| Crystal | Symmetry | System | lab value | Method | Remark | Result |
|---|---|---|---|---|---|---|
| Mg3 O8 P2 | R-3m | - | Mg3 O8 P2 (farringtonite, P21/c): formation enthalpy = -3780.7 kJ/mol, or -3.0141 eV/atom (298 K) | PBE | - | heat of formation -2.4 eV atom⁻¹ |
| hexagonal-diamond germanium | P63/mmc | (10-10) face, H-capped slab of thickness 13.8 Å | - | PBEsol+D3 | - | valence band maximum below the vacuum level 4.2 eV |
| barium strontium bismuth antimonide Ba3SrBiSb | Imm2 | - | - | LDA | - | heat of formation -1.0 eV atom⁻¹ |
| magnesium cadmium zinc sulfide MgCdZnS3 | C2221 | - | - | PET-OMAD-S (machine-learned potential) | - | heat of formation -0.9 eV atom⁻¹ |
| tungsten molybdenum sulfide W2MoS9 | Cmmm | - | - | PBE | - | heat of formation -0.1 eV atom⁻¹ |
| ordered Ta0.5Nb0.5As | Imm2 | - | - | PET-MAD-S 1.6 (machine-learned potential) | without LO-TO splitting | maximum zone-center phonon frequency (no LO-TO splitting) 271 cm^-1 |
| yttrium orthovanadate | I41/amd | (1 0 0) face, t_film = 7.1 Å | - | PBE+U | doubtful: it includes the strain energy of another functional's geometry | γ_surf 0.5 J/m^2 |
| Al1 As1 Ga2 P2 | P3m1 | silicon-for-arsenic substitution, substitution level 1/4 | - | PBE | doubtful: the moment doesn't fit the electron count, so bands are partly filled on this k-mesh | net μ_spin per cell 0.545 μ_B; maximum atom-resolved spin moment 0.077 μ_B |
| Li6ZnCl8 | Fm-3m | neutral Cu interstitial, 30-atom cell | - | PBEsol | doubtful | net μ_spin per cell 0.111 μ_B; maximum atom-resolved spin moment 0.044 μ_B |
| PtPd5GeSi2 | P1 | - | - | r²SCAN | - | electronic density of states near the Fermi level (within about 0.4 eV) 0.218 states/eV per atom |
| titanium dioxide | Pnma | (0 0 1) face, t_film = 9.1 Å | TiO2 (P42/mnm): ionisation energy = 7.57 eV (single crystal, (001) face, UPS work function plus XPS valence-band edge) | LAK | - | valence band maximum below the vacuum level 6.9 eV |
| ordered Hf0.2Zr0.8N | R-3m | neutral hafnium antisite on the zirconium site (site 1 of 2), cell size N_atoms = 30 | - | PBE | - | electronic density of states near the Fermi level (within about 0.4 eV) 0.325 states/eV per atom |
| FeB-type lanthanum monosilicide | - | - | volume = 25.16 Å³/atom (diffraction) | PET-MAD-S 1.6 (machine-learned potential) | - | cell volume per atom 25 A^3/atom |
| rhenium tungsten molybdenum oxide ReWMoO9 | P3m1 | - | - | PET-MAD-S 1.6 (machine-learned potential) | - | Debye characteristic temperature from elastic data 596.1 K |
| CaZnO2 | P3m1 | Ag substituting for Ca (site 1 of 3), 1 in 12 | - | vdW-DF-C09 | doubtful: it includes the strain energy of another functional's geometry | substitutional energy 6.5 eV |
| Al1 Bi1 Ga1 Sb1 | - | (11-20) surface slab, approximately 9 Å thick, indexed in the ordered unit cell, with P on the outermost Bi sites | - | PBE+D3(BJ) | - | electron affinity 4.2 eV |
| In4GaAs5 | Imm2 | (100) surface, 8.6 Å film | - | PBE | - | electron affinity 4.1 eV |
| ordered ScTa0.5Nb0.5O4 | P2 | - | - | PBE | doubtful: it includes the strain energy of another functional's geometry | heat of formation -3.2 eV atom⁻¹ |
| Hf1 O8 Si1 Zr2 | I-4 | gallium-for-silicon substitution, substitution level 1/4 | - | PBE | doubtful: it includes the strain energy of another functional's geometry | substitutional energy 4.8 eV |
| C11b molybdenum disilicide | - | (0 0 1) face, t_film = 7.9 Å | - | LDA | - | electronic density of states near the Fermi level (within about 0.2 eV) 0.539 states/eV per atom |
| cupric oxide | P42/mmc | silver-for-copper substitution, Ag doping level: 12.5% | - | PBE | doubtful: the average over energy may be far from the value at the Fermi level itself, and can even change the other way | electronic density of states near the Fermi level (within about 0.4 eV) 0.567 states/eV per atom |
| ordered Hf0.5Zr0.5S2 | C2/m | 2D sheet, 1L | - | r2SCAN+D3(BJ) | doubtful | effective mass of electrons 0.52 m_0 |
| ordered K0.5Na0.5LiTe | Pmma | - | - | HSE06@PBE | - | computed largest eigenvalue gap in the neighborhood of the Fermi level 2.792 eV; computed energy of the lowest unoccupied state relative to the highest occupied state 2.792 eV |
| zirconium tin sulfide ZrSnS4 | - | 2D sheet | - | LDA | - | electron affinity 6.5 eV |